monoclinic Cu2HgSnTe4 in C2 by SevenNet-l3i5 (machine-learned potential) -> average volume per atom 31.2 Å^3/atom
trigonal Ca2MnI6 in P-31m, at 1 GPa by r²SCAN+rVV10 -> average volume per atom 36.3 Å^3/atom
rhombohedral Ba2SrLu4O9 in R32, at 5 GPa by PBEsol -> average volume per atom 15.1 Å^3/atom
cubic trisilver phosphate (Ag3PO4) in P-43n, +1.5% biaxial strain in the (001) plane by r2SCAN -> average volume per atom 13.8 Å^3/atom; vs experiment: unstrained Ag3PO4 (P-43n): volume = 13.68 Å³/atom (diffraction)
Nb5Cu2 in I4/mmm by HSE06 -> average volume per atom 16.4 Å^3/atom
trigonal V3S4Se2 in P3m1 by r²SCAN+D3(BJ) -> average volume per atom 18.9 Å^3/atom
Cu3Au-type PdCu3, -1% uniaxial strain along [001] by PBEsol -> average volume per atom 12.2 Å^3/atom; vs experiment: unstrained PdCu3 (Pm-3m): volume = 12.56 Å³/atom (diffraction)
monoclinic auric chloride (AuCl3) in P2_1/c, -1% biaxial strain in the (001) plane by rev-vdW-DF2 -> average volume per atom 25.7 Å^3/atom; vs experiment: unstrained AuCl3 (P21/c): volume = 26.81 Å³/atom (diffraction)
orthorhombic UCr2 in Imma by r2SCAN -> average volume per atom 14.7 Å^3/atom
hexagonal Hf4Si2GeZn in P-6m2 by PET-MAD-S 1.6 (machine-learned potential) -> average volume per atom 19.6 Å^3/atom
orthorhombic uranous-uranic oxide (U3O8) in Cmmm by HSE06 -> average volume per atom 15.1 Å^3/atom; vs experiment: U3O8 (C222): volume = 15.08 Å³/atom (diffraction)
cubic ZrCu3S4 in P-43m by r2SCAN -> average volume per atom 21.3 Å^3/atom
orthorhombic K2CdSiTe4 in Fmm2 by PBEsol -> average volume per atom 31.6 Å^3/atom
monoclinic C6H9N3S2 in P2_1, -2.4% biaxial strain in the (001) plane by r²SCAN+D3(BJ)-ATM -> average volume per atom 11.2 Å^3/atom
orthorhombic V6Cu3Ag in Amm2, +1% biaxial strain in the (100) plane by SevenNet-0 (machine-learned potential) (remark: doubtful: it relaxed to a cell whose proportions differ from the given one's by over 8%) -> average volume per atom 13.7 Å^3/atom
hexagonal CoIn8 in P-62m by PET-OMat-S (machine-learned potential) -> average volume per atom 24.6 Å^3/atom